Simulation summary

Task: estimate the r²SCAN result for Ti2Ru3 (No. 139).
Answer: volume 14.3 Å³ per atom

Task: estimate the GGA-PBEsol result for SrHfAu2Ga2 (No. 187).
Answer: volume 20.9 Å³ per atom

Q: What does HSE give for Sc4YAlN6 (No. 38)?
A: The volume is 11.5 Å³ per atom.

Task: estimate the PET-MAD-S 1.6 (machine-learned potential) result for HfZr4 (Immm) (-2% biaxial strain in the (010) plane).
Answer: volume 22.4 Å³ per atom

Q: What does r²SCAN+D3(BJ) give for SeOF2 (selenium oxydifluoride) (No. 11) (under 2 GPa)?
A: The volume is 14.1 Å³ per atom.
Measurements on SeOF2 (Pca21) at ambient pressure find a volume of 16.44 Å³/atom (diffraction).

Task: estimate the DFT-LDA result for InGa3AsBi3 (Amm2) (+0.5% biaxial strain in the (001) plane).
Answer: volume 29.8 Å³ per atom

Q: What does PET-OMat-S (machine-learned potential) give for MnCoNiCd (F-43m)?
A: The volume is 13.5 Å³ per atom.

Task: estimate the GGA-PBEsol result for Al5P4As (I-4).
Answer: volume 21.0 Å³ per atom